Computed values

Cu₂O [P4₃2₁2, tetragonal], (101)-oriented surface, film 7.0 angstroms in thickness by r2SCAN+D3(BJ)-ATM (remark: doubtful: the cells may differ in a second way, such as a distortion that only some of them made, so their differences needn't come from the stated change) → computed direct gap Eg,dir 1.086 eV; vs experiment: bulk Cu2O (Pn-3m): band gap = 2.2 eV (direct)
GaSe₂ [P-1, triclinic], 2D form, 2-layer-thick film by HISS → computed direct gap Eg,dir 1.851 eV, directional harmonic mean hole mass ⟨1/mh*⟩⁻¹ 2.337 m0
tetragonal WSrO₄, (101)-oriented surface, film 14.8 angstroms in thickness by HISS → computed direct gap Eg,dir 6.866 eV
W₃In₂O₁₂ [Pbcn, orthorhombic] by SCAN+rVV10 → computed direct gap Eg,dir 5.082 eV
SnS [I4/m] by HISS → computed direct gap Eg,dir 2.346 eV; vs experiment: SnS (orthorhombic, Pnma): smallest direct gap = 1.3 eV (bulk)
Rb3HCl2 [P-3m1], (10-10) surface, 11.7 Å film by HSE06 → computed direct gap Eg,dir 3.525 eV
PtHf₃S₈ [P2/m, monoclinic], 2D form, 2-layer-thick film by HSE06+D3(BJ) → computed direct gap Eg,dir 2.094 eV, directional harmonic mean hole mass ⟨1/mh*⟩⁻¹ 0.391 m0
La2PdNiSb2 [P-6m2], (11-20) surface, 9.0 Å film by HSE06 → computed direct gap Eg,dir 0.790 eV
Ga2SnI6 [R3] by MS0 → computed direct gap Eg,dir 2.212 eV
Ag₄BaAs₂ [P4₂/mnm, tetragonal], (001)-oriented surface, film 4.3 angstroms in thickness by HISS → computed direct gap Eg,dir 1.760 eV
VTlK₂Se₄ [I-42m, tetragonal], (001)-oriented surface, film 7.6 angstroms in thickness by HSE12 → computed direct gap Eg,dir 2.774 eV
BiIn₂Te [Cmcm, orthorhombic], (001)-oriented surface, film 12.3 angstroms in thickness by HSE06 → computed direct gap Eg,dir 0.343 eV
CsPbCl2Br [P4/mbm], (100) surface, 7.7 Å film by PBEsol → computed direct gap Eg,dir 2.698 eV; vs experiment: bulk CsPbCl2Br (alloy, Pnma): band gap = 2.88 eV
CdMgSSe [Pmn2₁, orthorhombic], (110)-oriented surface, film 10.8 angstroms in thickness by HSE06 → computed direct gap Eg,dir 2.948 eV
HgS [Pmn2₁, orthorhombic], (100)-oriented surface, film 15.3 angstroms in thickness by MVS → computed direct gap Eg,dir 1.549 eV; vs experiment: bulk HgS (α (cinnabar, hexagonal), P3121): band gap = 2.0 eV
Al₄N₂PAs [P3m1, trigonal], (11-20)-oriented surface, film 7.0 angstroms in thickness by HSE06 → computed direct gap Eg,dir 2.239 eV
CdRb₂F₂Cl₂ [I4/mmm, tetragonal], (100)-oriented surface, film 4.6 angstroms in thickness by HSE06 → computed direct gap Eg,dir 5.557 eV
PtRuBaO₆ [P312, trigonal], (11-20)-oriented surface, film 5.3 angstroms in thickness by PBEsol (remark: doubtful: the gap is so narrow that the bands may be crossed or inverted) → computed direct gap Eg,dir 0.084 eV
InTlF₃ [I4/mmm, tetragonal], (100)-oriented surface, film 6.5 angstroms in thickness by HSEsol → computed direct gap Eg,dir 3.155 eV
Ag₂SrS₂ [P-3m1, trigonal], (0001)-oriented surface, film 6.9 angstroms in thickness by HSE06 → computed direct gap Eg,dir 1.992 eV
SnCdNaKS₄ [I-4, tetragonal], (100)-oriented surface, film 7.0 angstroms in thickness by HSE06 → computed direct gap Eg,dir 3.110 eV
ScSbSe₃ [P2₁/m, monoclinic], 2D form, 2-layer-thick film by HISS → computed direct gap Eg,dir 1.856 eV
Zn₂BeSSe₂ [Imm2, orthorhombic], (100)-oriented surface, film 7.6 angstroms in thickness by PBEsol → computed direct gap Eg,dir 2.368 eV
Ge2Sb2SeTe4 [Cm], (010) surface, 5.9 Å film by HSEsol → computed direct gap Eg,dir 1.423 eV; vs experiment: Ge2Sb2SeTe4 (alloy, R-3m): band gap = 0.59 eV (film, FTIR reflectance and ellipsometry)
BiCdBaF [P4/nmm, tetragonal] by HISS+SOC → computed direct gap Eg,dir 0.334 eV, directional harmonic mean hole mass ⟨1/mh*⟩⁻¹ 0.177 m0
NbK₂RbO₄ [I-42m, tetragonal], (100)-oriented surface, film 5.9 angstroms in thickness by HSE06 → computed direct gap Eg,dir 4.450 eV
La₃PAs₂ [Immm, orthorhombic], (001)-oriented surface, film 12.9 angstroms in thickness by HSE06 (remark: doubtful: the gap is so narrow that the bands may be crossed or inverted) → computed direct gap Eg,dir 0.550 eV
InSbSeTe₂ [R-3m, rhombohedral], 2D form, 2-layer-thick film by HSE06+D3 → computed direct gap Eg,dir 1.109 eV
Ti₂CeO₆ [P-31m, trigonal], (10-11)-oriented surface, film 13.0 angstroms in thickness by PBEsol → computed direct gap Eg,dir 1.653 eV; vs experiment: bulk Ti2CeO6 (C2/m): band gap = 2.7 eV
Cd₂MgSSe₂ [Imm2, orthorhombic] by vdW-DF → computed direct gap Eg,dir 1.502 eV
SrTeF₆ [C2/m, monoclinic], (010)-oriented surface, film 9.5 angstroms in thickness by HISS+SOC → computed direct gap Eg,dir 4.830 eV
Al₂GaInP₂Sb₂ [Cm, monoclinic] by HSE06@PBE → computed direct gap Eg,dir 0.621 eV